[r2SCAN meta-GGA] BeWMoN4 (R3m): total magnetic moment per atom = 0.00 Bohr magnetons per atom
[r2SCAN meta-GGA] Co2NbSi (Pnma): volume per atom = 12.5 Å³/atom
[r2SCAN meta-GGA] hexagonal PbSr3O (#194): total magnetic moment per atom = 0.00 Bohr magnetons per atom
[r2SCAN meta-GGA] tetragonal AlLaO3 (#82): volume per atom = 14.2 Å³/atom [experiment: AlLaO3 (Pm-3m): volume = 11.11 Å³/atom (diffraction)]
[r2SCAN meta-GGA] orthorhombic CoMnB(201) slab (#51): specific surface energy = 2.73 J m-2
[PBE0] tetragonal ordered Cs0.5Li0.5Cl (#129): theoretical E_gap = 7.10 eV
[r2SCAN+U] γ-FeLiO2: total magnetic moment per atom = 0.00 Bohr magnetons per atom
[HSE06 hybrid DFT] triclinic Cs14Te3P4O16 (#1): theoretical Eg^dir = 1.95 eV, bandgap calculated with spin–orbit coupling (SOC) = 1.59 eV
[HSE06 hybrid DFT] Sr3MgSi8 (P-3m1): theoretical Eg^dir = 1.20 eV, bandgap calculated with spin–orbit coupling (SOC) = 0.75 eV
[r2SCAN+DMFT at 600 K with a fixed double counting, paramagnetic] cubic Ni24Mn3Ge5 (#221), double counting: fixed, kelvin: 600: gap in the paramagnetic DMFT spectral function = 0.0 eV, DMFT long-time local moment along one axis in the paramagnetic state, maximum over sites = 3.42 μB, largest single-axis instantaneous local moment from dynamical mean-field theory = 3.61 μB
[r2SCAN meta-GGA] BaNdCuO2(BO3) (P4bm): ρ = 6.33 g/cc, signed distance to the hull of all other phases (positive above) = -25 meV atom⁻¹
[r2SCAN meta-GGA] ZnHfN (P3m1): heat of formation = -0.96 eV/atom